CsSiS$_{3}$ [P$\bar{1}$, no. 2], uniaxial strain ε = -0.75% along [100] by DFT-PBEsol → cell volume per atom 27.3 Å3/atom
Au$_{2}$MgSiSe$_{2}$Te$_{2}$ [C2, no. 5] by DFT-PBEsol → polycrystalline transverse sound velocity 1.276 km/s, Debye temperature from elastic wave velocities 143.2 K
orthorhombic RuB$_{2}$ by DFT-r2SCAN → EPC constant λ 0.400, mean free path l$_{e}$ of conduction electrons at 300 K 8.722 nm; vs observed: electron–phonon coupling constant 0.45 (polycrystal, by McMillan's formula, McMillan formula)
CoNi$_{2}$ [Fmmm, no. 69] by WC → N(E) within ~0.4 eV of E$_{F}$ 1.186 states/eV per atom, spin polarisation in the vicinity of the Fermi level -63.70 %, maximum local spin moment 1.725 Bohr magnetons
NaLiAu$_{2}$F$_{8}$ [C2/m, no. 12], +2.4% (001) biaxial strain by GW (G0W0@r2SCAN) → calculated minimum direct band gap 6.743 eV
NbRh$_{2}$Hg [I4/mmm, no. 139] by DFT-HSE06 → cell volume per atom 15.7 Å3/atom
SrMgAl$_{4}$ [P6/mmm, no. 191], uniaxial strain ε = -1% along [11$\bar{2}$0] by vdW-DF-cx (remark: doubtful: the k-mesh, or the interpolation on it, may be too coarse) → cell volume per atom 22.3 Å3/atom
Sn$_{3}$Si$_{5}$GeC$_{3}$ [Cm, no. 8] by r2SCAN+D3(BJ)-ATM → calculated bandgap energy 0.00 eV
CaCoS$_{2}$O$_{8}$ [C2/m, no. 12] by DFT-HSE06 → softest optical mode frequency at q = 0 (negative if unstable) 37.67 cm^-1
Sc2S [P4/nmm] by DFT-HSE06 → cell volume per atom 20.3 Å3/atom
PbSiGe6 [I-4], +3% biaxial strain in the (001) plane by PET-OMAD-S (machine-learned potential) → strain energy 11.19 meV atom⁻¹, direction-averaged in-plane stress σ$_{ip}$ (positive for tension) 2.374 GPa
Au$_{2}$CuIn [I4/mmm, no. 139] by DFT-r2SCAN → ρ$_{0λ}$ within the basal plane 8.848 10⁻¹⁶ Ω m², c-axis resistivity–mean free path product 7.903 10⁻¹⁶ Ω m²
YAsO$_{3}$ [R3m, no. 160] by SCAN → cell volume per atom 17.3 Å3/atom
Sr$_{2}$PtTeO$_{6}$ [C2/m, no. 12] by DFT-PBEsol → cell volume per atom 13.8 Å3/atom
RbNaTeCl$_{6}$ [P312, no. 149], uniaxial strain ε = -2.4% along [1$\bar{1}$00] by DFT-PBEsol → strain energy 0.515 meV atom⁻¹, uniaxial stress (+ tensile, − compressive) -0.200 GPa
InAl$_{2}$N$_{3}$ [P$\bar{3}$m1, no. 164] by PBEsol on HSE06 bands + SOC → 300 K ab-plane hole mobility μ$_{h}$ 30.42 cm2/V·s, hole mobility parallel to c at T = 300 K 80.26 cm2/V·s, μ$_{h}$ along the stress axis at 300 K 30.42 cm2/V·s, average μ$_{h}$ normal to the stress axis at 300 K 55.34 cm2/V·s
Li$_{3}$MoO$_{3}$F$_{3}$ [R3, no. 146] by DFT-r2SCAN (remark: without LO-TO splitting) → highest optical phonon frequency at Γ 938 cm^-1
Mg$_{2}$GaSbN$_{4}$ [Pmn2$_{1}$, no. 31] by DFT-r2SCAN → static dielectric constant ε$_{0}$ 9.1
RbTaF6 [Fm-3m], +1% uniaxial strain along [001] by SG4 → cell volume per atom 26.8 Å3/atom
SnNb2GaSb2 [P-4m2] by DFT-HSE06 → cell volume per atom 20.1 Å3/atom
rocksalt InAs [Fm$\bar{3}$m, no. 225] by rev-vdW-DF2 → cell volume per atom 23.4 Å3/atom; vs observed: InAs (F-43m): volume 27.79 Å³/atom (diffraction)
Sn2GeSi [Pmm2] by DFT-r2SCAN → cell volume per atom 27.9 Å3/atom
ZnCuP$_{2}$O$_{7}$ [P1, no. 1] by HISS (remark: doubtful) → average electron effective mass 2.29 m0
MnPtCu$_{2}$ [I4/mmm, no. 139] by DFT-HSE06 → cell volume per atom 13.7 Å3/atom
TiTa$_{2}$W$_{3}$ [P4/mmm, no. 123] by DFT-r2SCAN → cell volume per atom 16.5 Å3/atom
hafnon (HfSiO$_{4}$), +2% (110) biaxial strain by DFT-r2SCAN (remark: without LO-TO splitting) → highest optical phonon frequency at Γ 995 cm^-1; vs observed: unstrained HfSiO4 (I41/amd): highest zone-centre phonon 1022 cm⁻¹ (powder, Raman spectroscopy)
Ta2Pd [I4/mcm] by DFT-r2SCAN → c-axis resistivity–mean free path product 9.416 10⁻¹⁶ Ω m², ΔE relative to P4/nmm 175.1 meV atom⁻¹
Al2CO [R-3m], +3% biaxial strain in the (11-20) plane by MACE-MPA-0 (machine-learned potential) → cell volume per atom 10.7 Å3/atom
Ti3NbCN3 [P4/mmm], on the lattice of Ti3HfCN3 by DFT-HSE06 → calculated bandgap energy 0.00 eV
In$_{4}$Ga$_{2}$P$_{3}$As$_{3}$ [P3m1, no. 156], P = 4 GPa by DFT (LDA) → cell volume per atom 23.0 Å3/atom
MgCd$_{2}$Hg$_{2}$Se$_{5}$ [I$\bar{4}$m2, no. 119], uniaxial strain ε = -1.2% along [110] by DFT-HSE06 → a-axis length 4.317 angstrom, cell parameter along the c axis 30.67 angstrom, crystal density 6.073 g/cm^3, average nearest-neighbor distance 2.639 angstrom, d$_{min}$(Se–first shell) 2.586 angstrom, first-shell Se bond distance (max.) 2.669 angstrom
Al$_{3}$PAs$_{2}$ [P3m1, no. 156] by PET-OMAD-S (machine-learned potential) (remark: without LO-TO splitting) → highest optical phonon frequency at Γ 423 cm^-1